First-principles data

Formula, Symmetry, System, measured, Method, Remark, Volume [Å³ per atom]
L12 Co3Ta, "Pm-3m, #221", -, volume = 12.36 Å³/atom (diffraction), LDA, -, 11.3
CrAuO2, "Cmcm, #63", -, -, PBEsol, -, 11.6
MoIr3Al2, P4/mmm, -, -, r2SCAN+SOC, -, 13.8
NiYB2, "Amm2, #38", -, -, CHGNet 0.3.0 (machine-learned potential), -, 13.7
AlCoB, P4/nmm, -, -, r2SCAN, -, 10.1
In7As2Sb5, R3m, -, -, HSE06, -, 33.2
Zn2Ba2PSbF2, "P4mm, #99", -, -, r2SCANh, -, 22.3
Ru2MoSi, "P4/mmm, #123", -, -, MS-PBEl, -, 13.4
Sr2SnTe3Se, Ama2, -, -, HSE06, -, 36.0
indium sulfide, "R-3c, #167", ε_biax = -2% in the (11-20) plane, unstrained In2S3 (R-3c): volume = 21.83 Å³/atom (diffraction), r2SCAN, -, 21.8
AgCs3O, "P6_3/mmc, #194", -, -, PBEsol, -, 38.4
BaSrAg2As2, P-3m1, -, -, HSE06, -, 26.5
Cu2CdSnSe3S, Cm, -, -, HSE03, -, 24.0
In3Al3Fe4Mn2, "I4/mmm, #139", -, -, r2SCAN, doubtful: it relaxed to a cell whose proportions differ from the given one's by over 8%, 15.2
CuNbTaHf, "F-43m, #216", -, -, LDA, -, 16.4
alpha-cristobalite silica, -, -, "volume = 14.11 Å³/atom (10 K, diffraction)", BKS (force field), -, 13.2